DFT-PBEsol predicts that La3Co2Ga3 [No. 12] has a magnetic moment per atom of 0.0 μB/atom.
DFT-r2SCAN predicts that CaAg4Ga2 [I4/mmm] has a volume of 19 A^3/atom.
DFT-r2SCAN predicts that the (100) surface of Sr2BN2Cl [Pnma] has an E_vac − E_VBM of 4.2 eV.
r²SCAN+U predicts that the (10-2) SrFeSbO5 surface [No. 15] has a surface formation energy of 1.2 J/m2.
PBEsol+DMFT at 600 K predicts that Zr2MoO6 [No. 2] has a percentage of magnetic-ion-derived states at the poorer edge of the DMFT gap Eg, reported as 0 if Eg is zero or set by a wide band of 75 %.
DFT-r2SCAN predicts that K2PO3F [No. 62] has a volume of 16 A^3/atom. Experimentally, K2PO3F (Pnma) has a volume of 16.29 Å³/atom (diffraction).
r²SCAN+rVV10 gives BaB2S4 [No. 9] a volume of 21 A^3/atom. When it is measured, the volume is 20.99 Å³/atom (diffraction).
DFT-r2SCAN predicts that the (041) CaNi3Zn2 surface [No. 65] (non-spin-polarized) has an electron work function of 3.6 eV.
GLLB-SC gives skutterudite Ge3Ir2S3 a calculated Eg,dir − Eg (GLLB-SC) of 0.04 eV.
DFT-r2SCAN predicts that MnFe2Ge3 [No. 65] has a bulk modulus K of 108 GPa.
r²SCAN+rVV10 predicts that Ge3Se4 [No. 19] has a modulus of rigidity of 12 GPa and an elastic modulus of 32 GPa.
diffusion Monte Carlo on cohesion (with LDA's fixed nodes, against r²SCAN+rVV10) predicts that CaSbS2Br [No. 12] has a DMC correction to the cohesive energy of -0.17 eV per atom.
PBE0 gives Sr2Ru3O8 [C2/m] a calculated minimum direct energy gap of 2.75 eV, a ρ of 5.64 g/cc and a decomposition energy ΔEd (compound minus competing phases) of -24 meV per atom.
DFT-r2SCAN predicts that the (112) Na3BeH5 surface [No. 140] (remark: perhaps lowered by a distortion) has a surface formation energy of 0.3 J/m2.
DFT-HSE06 gives RaBa3N2F2 [Cm] a calculated band gap of 1.9 eV.
DFT-HSE06 predicts that Fe2O3 [Ia-3] has a largest site-resolved magnetic moment of 4.01 μ_B and a μ_0M_s of 0.00 T. Experimentally, it has an ordered moment of 4.02 μB (for Fe, 10 K, neutron powder diffraction). Experimentally, Fe2O3 (γ, cubic spinel structure, Fd-3m) has a saturation magnetisation of 0.503 T (powder).
DFT-r2SCAN gives Sc5SbTe5 [No. 8] (non-spin-polarized) a ρ of 5.42 g/cc, a cohesion energy of 4.44 eV per atom and a density of states at the Fermi level of 0.47 per eV per atom.
r²SCAN+rVV10 gives Cs2WSe4 [No. 62] a bulk modulus K of 16 GPa.
DFT-r2SCAN gives Hf4Al3 [No. 191] a ρ of 9.94 g/cc, a decomposition energy ΔEd (compound minus competing phases) of -44 meV per atom, a cohesion energy of 5.67 eV per atom and a density of states at the Fermi level of 0.33 per eV per atom. Measurements on it find a density of 9.844 g/cm³ (X-ray).
DFT-r2SCAN predicts that SrReO4 [Pbcn] has a calculated band gap of 0.4 eV.
r²SCAN+rVV10 gives the (102) surface of MgGeAs2 [I-42d] a surface formation energy of 0.8 J/m2.
DFT-r2SCAN predicts that Ce2Rh4Pt2B [P4/mmm] has a magnetic moment per atom of 0.0 μB/atom.
DFT-r2SCAN gives Nb5Si3 [No. 193] a ρ of 7.02 g/cc, a decomposition energy ΔEd (compound minus competing phases) of 107 meV per atom, a cohesion energy of 6.39 eV per atom and a density of states at the Fermi level of 0.51 per eV per atom. As measured, it has a density of 7.05 g/cm³ (hexagonal, stabilized by carbon, nitrogen and boron).
DFT-r2SCAN predicts that ScV2O4 [I41/amd] has a magnetic moment per atom of 0.0 μB/atom.